Simulation summary

## cubic aluminum antimonide(110) slab (space group No. 216), 6.6 Å thick layer
DFT (LDA) results
remark: doubtful
vacuum work function: 5.08 eV
experimental value: work function = 4.86 eV (single crystal, (110) face, p-type, cleaved facet)

## CaH2O2 (space group P-3m1), sheet, 1 layer
MACE-MPA-0+D3(BJ) (machine-learned potential) results
cleaving energy: 0.42 J/m²

## zirconium germanate, (001) surface slab, approximately 10 Å thick
DFT-PBEsol results
electron affinity: 3.66 eV

## monoclinic VBrCl (space group No. 8)
vdW-DF2 results
highest spin moment of any atom: 2.740 μ_B

## tetragonal potassium pentafluoroaluminate (space group No. 123), neutral Kᵢ center, 32-atom simulation cell, with respect to the elemental phases
DFT-PBEsol results
defect formation enthalpy ΔHf: 1.37 eV

## LaScTa2O8 (space group Cm)
DFT-PBEsol results
average nearest-neighbor distance around La (CN = 9): 2.618 Å
average nearest-neighbor distance around Sc (CN = 9): 2.525 Å

## trigonal SnSi₂ (space group No. 156)
DFT-PBEsol results
density of electronic states g(E) within roughly 0.4 eV on either side of the Fermi level: 0.102 states/eV per atom

## Bi₄Sb₂Te₉, isolated sheet
DFT-r2SCAN results
remark: doubtful: it includes the strain energy of another functional's geometry
enthalpy of formation: -0.20 eV per atom

## cubic calcium titanate (space group No. 221)
PBEsol+U results
Voigt–Reuss–Hill shear modulus: 109.5 GPa
Young's modulus E in the Hill approximation: 272.9 GPa
C11: 356.0 GPa
C12: 91.35 GPa
C44: 96.42 GPa
experimental value: CaTiO3 (perovskite, Pnma): shear modulus = 104 GPa

## β-gallium nitride, Sn(Ga) center, sublattice concentration 1/16
AM05 results
remark: doubtful: it includes the strain energy of another functional's geometry
substitution energy E_sub: 3.04 eV

## rhombohedral Ga₅P₄As(112̄0) slab (space group No. 160), 7.8 Å thick layer
PBE+D3 results
E_vac − E_VBM: 5.19 eV

## BiSbSeTe2 (space group R3m), sheet, 1 layer
RPBE+D3 results
E_vac − E_VBM: 5.12 eV

## trigonal HgZnSSe(112̄0) slab (space group No. 156), 6.1 Å thick layer
RPBE results
remark: doubtful: it includes the strain energy of another functional's geometry
surface formation energy: 0.14 J/m²

## Ge2Sb2SeTe4 (space group Cm)
PET-OMat-S (machine-learned potential) results
enthalpy of formation: -0.10 eV per atom

## cubic nickel diarsenide (space group No. 225)
DFT (LDA) results
atomic volume: 16.0 Å^3/atom
experimental value: NiAs2 (Pnnm): volume = 16.29 Å³/atom (diffraction)

## tetragonal NbZrO₄ (space group No. 115)
DFT-PBE results
remark: doubtful
density of electronic states g(E) within roughly 0.4 eV on either side of the Fermi level: 0.509 states/eV per atom